DFT results

Formula  Space group  Case  Theory  Result  measured
Sn4Ag3AuBa2  P-4m2, #115  In(Au), site fraction 1/4  rMS-RPBEl  electronic density of states near the Fermi level (within about 0.4 eV) 0.442 states/eV per atom  -
GaAl5N3P3  P3m1  Te substituting for P (next to 4 Al), 1 in 12  SOGGA11  theoretical HOMO-LUMO gap 0.000 eV  -
ordered Cd0.2Zn0.8S  Imm2, #44  (100) surface, 3.8 Å thick  hybrid DFT (HSE06)  theoretical lowest direct band-gap energy E_dir 3.727 eV  Cd0.2Zn0.8S (alloy, F-43m): band gap = 3.25 eV (film, 190 nm, optical absorption)
CuPbF6  P-1  Al substituting for Cu, 1 in 4  DFT (r2SCAN)  net spin magnetic moment per cell 2 Bohr magnetons; maximum atom-resolved spin moment 0.766 Bohr magnetons  -